DFT results

1. KTlRe2O8 (space group P21), (110) surface: DFT (r2SCAN) specific surface energy 0.1 J/m²
2. AcNbO<sub>6</sub>Zr (space group P-31c), gap: HSE06, wavelength: 589, thickness: 500: r²SCAN with independent particles and HSE06's gap, at 589 nm refractive index at 589 nm (for photon energies below the direct gap) 2.05, refractive-index anisotropy Δn at 589 nm (when below the direct energy gap) 0.079
3. (0 1 0) Sb<sub>3</sub>Se<sub>6</sub>Y surface (space group Pmn2<sub>1</sub>): DFT (r2SCAN) specific surface energy 0.1 J/m²
4. rock-salt ZrN (space group Fm-3m): linear response in PBEsol total EPC strength 0.68; vs measured: electron–phonon coupling constant = 0.627 (by McMillan's formula from the critical temperature)
5. CuO<sub>4</sub>TiZn (space group Imma): r²SCAN+U ΔE<sub>f</sub> -2.1 eV per atom
6. ClF<sub>7</sub>H<sub>16</sub>N<sub>8</sub>Zn<sub>8</sub> (space group P1): DFT (r2SCAN) static k value 5
7. ordered Ba<sub>0.5</sub>Ca<sub>0.5</sub>Pt<sub>2</sub> (space group P6/mmm): DFT (r2SCAN) volumetric mass density 11.27 g cm⁻³, cohesive energy 5.32 eV per atom, DOS at E<sub>F</sub> 0.16 per eV per atom
8. Ag<sub>6</sub>LiMg (space group Fm-3m): DFT (r2SCAN) ΔE<sub>f</sub> -0.1 eV per atom